Task: estimate the DFT-r2SCAN result for Cu₂Ni₃Pt in P3̄m1, No. 164.
Answer: K0 202 GPa

Q: What does PET-OMAD-S+D3(BJ) (machine-learned potential) give for cadmium(II) telluride in R3̄m, No. 166?
A: The K0 is 41 GPa.
As measured, CdTe (zincblende, F-43m) has a bulk modulus of 42 GPa (powder, high-pressure XRD).

Task: estimate the MACE-MPA-0 (machine-learned potential) result for Al₄CoNi₂ in R3̄m, No. 166 (remark: doubtful: it relaxed to a cell whose proportions differ from the given one's by over 8%).
Answer: K0 106 GPa

Q: What does DFT-PBEsol give for CdLi₂Sn in F4̄3m, No. 216?
A: The K0 is 44 GPa.

Task: estimate the MACE-MPA-0+D3(BJ) (machine-learned potential) result for HgMgTe₂ in C2/c, No. 15.
Answer: K0 14 GPa

Task: estimate the DFT-HSE06 result for Br₃CaIn in R3m, No. 160 (using the CaInCl₃ cell parameters).
Answer: K0 34 GPa

Task: estimate the PET-MAD-S 1.6 (machine-learned potential) result for gallium(III) antimonide in Fm3̄m, No. 225.
Answer: K0 55 GPa
Experimentally, GaSb (F-43m) has a bulk modulus of 57 GPa.

Q: What does DFT-PBEsol give for C₂HfSiTa₃ in Cmcm, No. 63?
A: The K0 is 242 GPa.